PET-OMat-S (machine-learned potential) predicts that InSb2Ga3N6 (P31m) has a K0 of 102 GPa.
LDA gives rock-salt LaAs (Fm-3m) a K0 of 77 GPa. Measurements on it find a bulk modulus of 92 GPa.
LDA predicts that B2 NiAl has a K0 of 190 GPa. When NiAl (Pm-3m) is measured, the bulk modulus is 158 GPa.
PET-MAD-S 1.6 (machine-learned potential) predicts that ScCu4Al8 (I4/mmm) has a K0 of 103 GPa.
LDA predicts that Si (Ia-3) has a K0 of 93 GPa. In experiments on Si (Ia-3), the bulk modulus is 117 GPa (Si-III (bc8), pressure derivative fixed at 5, compression).
SevenNet-l3i5 (machine-learned potential) predicts that InScZnO4 (R3m) has a K0 of 140 GPa.
PET-OMAD-S+D3(BJ) (machine-learned potential) gives K3P (P63/mmc) a K0 of 17 GPa.
PBEsol predicts that ZrMoN2 (P-6m2) has a K0 of 252 GPa.